First-principles data

| formula | space group | system | observed | method | remark | magnetic moment per atom [μ_B/atom] |
|---|---|---|---|---|---|---|
| HfZrTiVTe₈ | Cm | - | - | r2SCAN+rVV10 | - | 0.12 |
| CrCuMn2O4F4 | Immm | - | - | DFT-r2SCAN | - | 0.92 |
| Mg2MnI6 | P-31m | sheet, 1 layer | - | HISS | - | 0.56 |
| FePdNi | I4mm | - | - | DFT-r2SCAN | - | 1.35 |
| Pt2Ni3 | I4/mmm | - | - | DFT-HSE06 | - | 0.67 |
| MgY₂CoO₆ | R3̄ | - | - | DFT-HSE06 | - | 0.10 |
| Ru3Ir2Co | P-3m1 | (10-10) surface, 4.6 Å film | - | DFT-PBEsol | - | 0.33 |
| CoPdZn2 | P4/mmm | (110) surface, 4.1 Å film | - | DFT-r2SCAN | - | 0.48 |
| Ti₂VO₄ | Fdd2 | - | - | DFT-r2SCAN | doubtful | 0.14 |
| hexagonal perovskite cesium vanadium trichloride(101̄0) | - | 12.4 Å thick film | - | HISS | not the ground state | 0.60 |
| ScMnGe | I4/mmm | - | - | DFT-PBEsol | - | 0.53 |
| Sc₃CoCu₂(101) | P4/mmm | 9.0 Å thick film | - | DFT-r2SCAN | - | 0.02 |
| SrMn2F6 | C2/m | (010) surface, 6.1 Å film | - | HSEsol | not the ground state | 1.11 |
| VTaO₄(010) | P2₁/c | 4.7 Å thick film | - | GAM | - | 0.33 |
| Cu₄Co₂SiGeO₁₀ | Cm | - | - | DFT-PBEsol | - | 0.34 |
| CsCo₂S₂ | I4/mmm | - | - | vdW-DF-cx+SOC | - | 0.31 |
| CePd2Si2 | I4/mmm | (100) surface, 4.1 Å film | - | DFT-r2SCAN | - | 0.18 |
| tetrataenite (FeNi) | - | - | FeNi (alloy, Fm-3m): saturation moment per atom 1.64 μB (magnetic induction) | DFT (LDA) | - | 1.48 |
| NbCo₆Al₅ | Cmmm | - | - | DFT-r2SCAN | - | 0.22 |
| Co2Pt3Ni | P-3m1 | (0001) surface, 6.4 Å film | - | DFT-PBEsol | - | 0.96 |
| TiTaO₄(010) | P2/c | 16.9 Å thick film | - | DFT-r2SCAN | - | 0.17 |
| SrFeCoSi₂ | - | (100)-oriented film, roughly 12 Å in thickness, outermost Sr sites occupied by Ca | - | DFT-r2SCAN | doubtful | 0.35 |
| Nb₂MnSi₂(100) | P4/mbm | 9.5 Å thick film | - | DFT-PBEsol | not the ground state; doubtful | 0.36 |
| Y₂MnAsO₈(100) | I4̄m2 | 10.6 Å thick film | - | HISS | - | 0.17 |
| Ru2Rh2Co3 | R3m | (11-20) surface, 6.5 Å film | - | DFT-r2SCAN | doubtful | 0.99 |
| MgMnZn₆(010) | Amm2 | 8.3 Å thick film | - | DFT-r2SCAN | - | 0.43 |
| CaVO3 | - | (100) film, about 8 Å thick, with S for the outermost O | - | DFT-PBEsol | - | 0.07 |
| CrAsTe(100) | Pca2₁ | 6.3 Å thick film | - | DFT-HSE06 | - | 1.00 |
| LiMnIrO₆(112̄0) | P312 | 7.5 Å thick film | - | DFT-PBEsol | - | 0.19 |
| Mg₂V₃O₈(100) | C2/m | 4.9 Å thick film | - | DFT-PBEsol | - | 0.23 |
| ThCr2Si2-type RbCo₂Se₂(101) | - | 11.0 Å thick film | - | DFT-r2SCAN | - | 0.97 |
| RhPd₄Ni₄ | - | (100)-oriented film, ~8 Å thick, indexed on the ordered crystal's axes, outermost Ni replaced by Co | - | DFT-HSE06 | - | 0.99 |